At the r²SCAN+rVV10 level, RuNbO4 in Cmmm shows a net magnetic moment of 0.21 μB per atom.
According to PBE, tetragonal zircon BiVO₄ (-1.2% uniaxial strain along [110]) has a lattice constant a of 7.388 Å, a lattice constant c of 6.486 Å, a density of 6.079 g/cm³, a mean distance to the nearest neighbour of 1.844 Å, a shortest distance from V to its first shell of neighbours of 1.729 Å and a longest distance from V to its first shell of neighbours of 1.729 Å. Measurements on unstrained BiVO4 (I41/amd) find a = 7.305, c = 6.463 Å (300 K, synchrotron powder XRD). Measurements on unstrained BiVO4 (dreyerite, I41/amd) find a density of 6.25 g/cm³ (X-ray).
According to PET-OMat-S (machine-learned potential), AuPdSn2 in P3m1 (remark: without LO-TO splitting) has a highest zone-center phonon frequency of 191 cm⁻¹.
According to PBE, ordered W₀.₇₅Mo₀.₂₅O₃ in Pmm2, #25 (+1.6% uniaxial strain along [010]) has a volume of 14.4 Å³ per atom.
At the HSE06 level, ordered InP₀.₃₇₅As₀.₆₂₅ in Pm, #6 (-1% biaxial strain in the (001) plane) shows a calculated smallest direct gap of 0.759 eV.
According to r2SCAN, CoNi₂B₃ in C2/m, #12 (at 6 GPa) has a density of states within about 0.4 eV of the Fermi level of 0.333 states/eV per atom.
At the PBEsol level, Cu₂ZnSnS₄ in I4̄, #82 (+0.5% uniaxial strain along [001]) (remark: doubtful: the gap is so narrow that the bands may be crossed or inverted) shows a calculated band gap of 0.13 eV.
According to rev-vdW-DF2, Ge₃Br₂I₄ in P3̄m1, #164 has a mean electron effective mass of 0.48 electron masses.
At the PBE level, Co₄AgCu₃ in I4/mmm, #139 shows a net magnetic moment of 0.89 μB per atom.
At the optB86b-vdW level, ordered CdS₀.₄Se₀.₆ in I4̄m2, #119 shows a formation energy of -0.61 eV per atom.
At the PBE+U level, LiNi₂F₆ in P4₂nm, #102 shows a net magnetic moment of 0.56 μB per atom.
According to PBE, wurtzite AlSb (+1.5% shear strain between [11-20] and [0001]) (remark: doubtful) has a static dielectric constant of 13.1. In the lab, unstrained AlSb (F-43m) shows a static permittivity of 11.5.
At the PBE level, BaSnO2S in P4/mmm (remark: doubtful) shows a density of states within about 0.2 eV of the Fermi level of 0.096 states/eV per atom.
At the PBE level, Cs3YbF6 in Fm-3m (remark: doubtful) shows a mean distance to the nearest neighbour of 2.511 Å and a mean distance from the Yb site to its 6 nearest neighbours of 2.165 Å.
According to PBE, TiNbN₂ in I4₁/amd, #141 has a volume of 10.3 Å³ per atom.
According to PBEsol, HfSiO₄ in P2₁, #4 has a density of 3.597 g/cm³, a mean distance to the nearest neighbour of 1.723 Å, a lattice constant a of 7.924 Å, a lattice constant b of 7.956 Å, a lattice constant c of 7.926 Å and a β of the conventional cell of 90.40 °. Experiment gives HfSiO4 (zircon type (hafnon), I41/amd) a density of 6.95 g/cm³ (synthetic).